Simulation summary

ordered AgGaSe0.5S0.5Te (No. 5), (001) in-plane biaxial strain of +1% by PBE0+SOC => calculated band gap 1.85 eV
YSc2In2N5 (Imm2) by HISS+SOC => calculated band gap 2.87 eV
Hf2Ta3N4 (No. 164) by HSE06 => calculated band gap 0.00 eV
β-TeO3, (11-20) in-plane biaxial strain of -4.5% by WC => calculated band gap 1.90 eV [expt.: unstrained TeO3 (R-3c): band gap = 3.1 eV (reanalysis of a published diffuse reflectance spectrum)]
Mg2SiSe4 (No. 227) by PBEsol (remark: doubtful: the gap is so narrow that the bands may be crossed or inverted) => calculated band gap 0.05 eV
W2VMo (No. 225), keeping the Nb2VMo lattice by r²SCAN => calculated band gap 0.00 eV
ordered Sr0.25Ca0.75Ge (No. 8), under uniaxial strain of -1% in the [100] direction by HSE12s => calculated band gap 0.00 eV
KTlIn2Cl4 (No. 10) by HSE06 => calculated band gap 2.70 eV
ordered Ba0.5Sr0.5FeN3 (No. 225) by WC => calculated band gap 0.00 eV
CuAuZnGeS4 (No. 82) by HSE06 => calculated band gap 1.55 eV
BaSrScSbO6 (No. 216) by r2SCAN+D3(BJ) => calculated band gap 4.51 eV
orthorhombic GeSe, under uniaxial strain of -0.5% in the [010] direction by PBEsol => calculated band gap 0.73 eV [expt.: unstrained GeSe (Pnma): band gap = 1.08 eV (powder, optical reflectance)]
cadmoselite (CdSe), [1-100] axis strained by +2%, remaining dimensions unchanged by evGW@r2SCAN => calculated band gap 1.57 eV [expt.: unstrained CdSe (P63mc): band gap = 1.8 eV (0 K)]
tetragonal BaWO4, I41/a before relaxation by LDA => calculated band gap 4.62 eV
MgAg2SnS4 (No. 111), (001) in-plane biaxial strain of -1% by SOGGA => calculated band gap 0.46 eV
TiS2 (No. 29) by HISS+SOC => calculated band gap 1.37 eV [expt.: TiS2 (P-3m1): band gap = 0.2 eV (approximate, degenerate semiconductor)]